Simulation summary

CH3N3O2Se (P-1, #2) was studied in PET-MAD-S 1.6+D3(BJ) (machine-learned potential), where its cell volume per atom equals 11.7 Å³ per atom. InAl5P2As4 (Cm, #8) was studied in DFT (PBEsol), where its cell volume per atom equals 22.8 Å³ per atom. Mn3AgAl4 (Pmmm, #47) was studied in PET-OMat-S (machine-learned potential), where its cell volume per atom equals 13.9 Å³ per atom. Within PET-OMat-S (machine-learned potential), TiCrIrZn (F-43m, #216) (-1% axial strain in the [001] direction) is found to have a cell volume per atom of 14.3 Å³ per atom. MgHg6S7 (R3m, #160) was studied in PET-OMAD-S (machine-learned potential), where its cell volume per atom equals 24.9 Å³ per atom. Within MACE-MPA-0 (machine-learned potential), ScPt2Pb (Cmcm, #63) is found to have a cell volume per atom of 20.2 Å³ per atom. Within revPBE0, In2Al4P3Sb3 (P3m1) is found to have a cell volume per atom of 26.6 Å³ per atom. Within r2SCAN+D3(BJ), gamma-glycine (C2H5NO2) (4 GPa) is found to have a cell volume per atom of 6.8 Å³ per atom. Experimentally, C2H5NO2 (P31) at ambient pressure has a volume of 7.80 Å³/atom (173 K, diffraction). Within DFT (r2SCAN), AgCuAlInS4 (I-4, #82) is found to have a cell volume per atom of 21.1 Å³ per atom. Within rVV10, SiCl2F3I (Cmce) (at 1 GPa) is found to have a cell volume per atom of 21.1 Å³ per atom. Within MACE-MPA-0 (machine-learned potential), LaYAl2O6 (Imm2, #44) is found to have a cell volume per atom of 10.8 Å³ per atom. SnB2TiO6 (R-3, #148) was studied in DFT (PBEsol), where its cell volume per atom equals 11.0 Å³ per atom. rock-salt HgSe (Fm-3m, #225) was studied in DFT-LDA, where its cell volume per atom equals 22.3 Å³ per atom. Measurements on HgSe (F-43m) find a volume of 27.98 Å³/atom (diffraction). Within vdW-DF3-opt1, Nb3Ru2Mo2 (R-3m, #166) is found to have a cell volume per atom of 15.7 Å³ per atom. CsZnCdBO3Cl2 (R3, #146) (1 GPa) was studied in hybrid DFT (HSE06), where its cell volume per atom equals 24.4 Å³ per atom. Mg3FeO4 (Cmmm, #65) was studied in DFT (r2SCAN) (remark: not the ground state), where its cell volume per atom equals 9.5 Å³ per atom. KCN (R3m, #160) (10 GPa) was studied in BLYP, where its cell volume per atom equals 15.6 Å³ per atom. BaGa2Se4 (Cccm, #66) ((010) plane strained biaxially by +0.75%) was studied in DFT (r2SCAN), where its cell volume per atom equals 29.7 Å³ per atom. Within DFT (PBEsol), Sn2CrTe2F2 (P-4m2, #115) ((001) plane strained biaxially by +3%) (remark: not the ground state) is found to have a cell volume per atom of 22.7 Å³ per atom. Within DFT (r2SCAN), A15 Mo3Ge (3 GPa) is found to have a cell volume per atom of 14.9 Å³ per atom. LaSeBr (Pnma, #62) was studied in hybrid DFT (HSE06), where its cell volume per atom equals 27.6 Å³ per atom. AlB4N5 (Imm2, #44) was studied in DFT (r2SCAN), where its cell volume per atom equals 6.7 Å³ per atom. Within MACE-MPA-0 (machine-learned potential), MnCo2Ni9 (I4/mmm, #139) (ordered, space group I4/mmm, 67% unlike pairs) is found to have a cell volume per atom of 11.1 Å³ per atom. Within PET-OMat-S (machine-learned potential), AgCu2O4 (Imma, #74) ((010) plane strained biaxially by -0.5%) is found to have a cell volume per atom of 13.1 Å³ per atom.